Calculated properties

compound  symmetry  system  theory  remark  result  measured
Sr<sub>2</sub>ZrTiO<sub>6</sub>  P4/mmm  -  DFT-PBE  doubtful  energy of formation -3.2 eV/atom  -
SnTeSeO8  P3m1  -  DFT-PBE  -  mean electron mass 0.34 m_e  -
BiNbO4  Pnna  -  DFT-PBEsol  -  density 7.333 g/cm³; mean distance to the nearest neighbour 1.949 Å; lattice constant a 5.694 Å; lattice constant b 11.66 Å; lattice constant c 4.992 Å; shortest distance from Bi to another atom 2.150 Å  a = 5.683, b = 11.717, c = 4.985 Å (diffraction, on the paper's own axes); BiNbO4 (phase not stated): density 7.297 g/cm³ (from XRD lattice parameters)
Ba<sub>2</sub>NiOsO<sub>6</sub>  P-3m1  -  DFT-r2SCAN  -  largest spin moment on one atom 1.740 μB  ordered moment 1.47 μB (for Ni, 5 K, neutron powder diffraction)
TaNbMoP<sub>3</sub>  R3  -1.6% (10-10) biaxial strain  SevenNet-0 (machine-learned potential)  -  volume 15 Å³/atom  -
Sr<sub>2</sub>AgGaO<sub>4</sub>  P4/mmm  -  DFT-PBE  -  density 5.506 g/cm³; mean distance to the nearest neighbour 2.146 Å; lattice constant a 3.842 Å; lattice constant c 8.516 Å; mean distance from the Ga site to its 6 nearest neighbours 2.017 Å  -
wurtzite AlP  P63mc  -  DFT-r2SCAN  -  shear modulus (Hill average) 49.90 GPa; Young's modulus (Hill average) 126.4 GPa; elastic constant C11 163.8 GPa; elastic constant C12 61.62 GPa; elastic constant C13 44.01 GPa  -
Mo4S7Se  Cm  -  r2SCAN+D3(BJ)  -  shortest distance from S to its first shell of neighbours 2.392 Å; longest distance from S to its first shell of neighbours 2.405 Å  -
Ga<sub>2</sub>NAs  P3m1  pressure: 5 GPa  DFT-PBEsol  -  density of states within about 0.2 eV of the Fermi level 0.135 states/eV per atom  -
Na<sub>2</sub>BaNBr  P4/mmm  -  PET-OMat-S (machine-learned potential)  -  energy of formation -0.7 eV/atom  -
GeSi4C7  P-6  +0.75% shear strain between [11-20] and [1-100]  GFN1-xTB (tight binding)  -  energy relative to the unstrained cell 0.312 meV/atom; shear stress 0.900 GPa  -
Ta<sub>3</sub>Fe<sub>2</sub>IrC  Fd-3m  -  DFT-PBE  -  net moment 0.0 μB/atom  -
WSSe  -  2D sheet, in-plane strain: +1.5%, biaxial  PBE0@PBE  -  computed band gap 2.8 eV  -
Co<sub>2</sub>IrPd<sub>2</sub>Si<sub>5</sub>  P4mm  -  DFT-PBEsol  -  energy of formation -0.4 eV/atom  -
RhPtPb<sub>4</sub>  I422  -  vdW-DF-cx  -  density of states within about 0.2 eV of the Fermi level 0.567 states/eV per atom  -
Mn<sub>2</sub>Co<sub>21</sub>B<sub>6</sub>  Fm-3m  -  DFT-PBE  -  lattice constant a 10.41 Å  -
LaScIr<sub>4</sub>  F-43m  -  DFT-r2SCAN  -  computed band gap 0.0 eV  -
PbCd<sub>5</sub>S<sub>2</sub>Se<sub>4</sub>  Cm  +0.75% strain applied along the [010] axis  DFT-r2SCAN  -  energy relative to the unstrained cell 0.165 meV/atom; uniaxial stress, positive in tension 0.295 GPa  -
zinc telluride  F-43m  -0.5% (001) biaxial strain  DFT-PBE  -  density 5.455 g/cm³; mean distance to the nearest neighbour 2.672 Å; shortest distance from Zn to its first shell of neighbours 2.672 Å; longest distance from Zn to its first shell of neighbours 2.672 Å; strain normal to the (001) plane 0.537 %  unstrained ZnTe (F-43m): density 5.72 g/cm³
PtNi<sub>3</sub>Al<sub>4</sub>  Pm  under uniaxial strain of +3% in the [010] direction, other dimensions fixed  DFT-PBEsol  -  mean distance to the nearest neighbour 2.448 Å; shortest distance from Al to its first shell of neighbours 2.419 Å; longest distance from Al to its first shell of neighbours 2.998 Å  -
ordered Zn<sub>0.25</sub>Cd<sub>0.75</sub>Te  P-43m  -  PBEsol+D3(BJ)  -  volume 31 Å³/atom  -
SnSi4C5  R3m  +1.5% biaxial strain in the (10-10) plane, other dimensions held  GFN1-xTB (tight binding)  -  hole mass (harmonic mean over directions) 1.129 m_e; energy relative to the unstrained cell 7.771 meV/atom; mean in-plane stress, positive in tension 6.881 GPa  -
chromic bromide  -  2D sheet  r2SCAN+rVV10  -  net moment 0.8 μB/atom  -
10H-zinc monosulfide  P6<sub>3</sub>mc  +0.5% (0001) biaxial strain  Stillinger-Weber (force field)  -  volume 20 Å³/atom  unstrained ZnS (10-layer polytype, P63mc): volume 19.76 Å³/atom (diffraction)